| crystal | space group | case | method | calculated lowest direct band-gap energy E_dir [eV] | experimental value |
|---|---|---|---|---|---|
| cubic boron nitride | F-43m | - | DFT-LDA | 8.819 | BN (hexagonal (h-BN), P63/mmc): smallest direct gap = 6.45 eV (film, doped, 300 K, photocurrent excitation spectroscopy) |
| zinc-blende BeS | F-43m | +2.4% uniaxial strain along [111] | DFT-LDA | 5.102 | - |
| hexagonal potassium tin phosphide (KSnP) | P63mc | in the KSnAs lattice | PBEsol+SOC | 0.582 | - |
| zinc-blende ZnSe | - | under biaxial strain of -1.6% in the (001) plane | HSE06@PBE | 2.403 | ZnSe (F-43m): band gap = 2.7 eV (p-type) |
| Na3As-type lithium phosphide | - | under biaxial strain of +1.5% in the (11-20) plane | GW (G0W0 from PBE) | 2.895 | - |
| t-zirconium dioxide | - | under biaxial strain of +2% in the (001) plane | GW (G0W0 from PBE) | 5.188 | ZrO2 (tetragonal, P42/nmc): smallest direct gap = 5.87 eV (film, nanostructure, 5 nm layers in Al2O3 nanolaminate, Al2O3 absorption subtracted, optical transmission and reflection) |
| tetragonal gallium aluminum nitride (GaAl2N3) | I4/mmm | uniaxially strained by +2% along [100] | HSE06@PBE | 4.424 | GaAl2N3 (alloy, P63mc): band gap = 4.87 eV (film, optical transmittance and reflectance) |
| B1 rubidium bromide | - | - | PBE+D3 | 4.227 | band gap = 7.2 eV (NaCl structure) |
| AlBN2 | R3m | - | GGA-PBEsol | 3.658 | - |
| cubic boron arsenide | - | uniaxially strained by -1.5% along [110] | optB88-vdW | 3.147 | unstrained BAs (zinc blende, F-43m): smallest direct gap = 4.12 eV (300 K, spectroscopic ellipsometry) |
| rhombohedral sodium thallium oxide (NaTlO2) | R-3m | under biaxial strain of -1% in the (0001) plane | PBEsol+D3(BJ) | 0.818 | - |
| rhombohedral ZnBeSeTe | R3m | under biaxial strain of -1% in the (0001) plane | HSE06@PBE | 2.374 | - |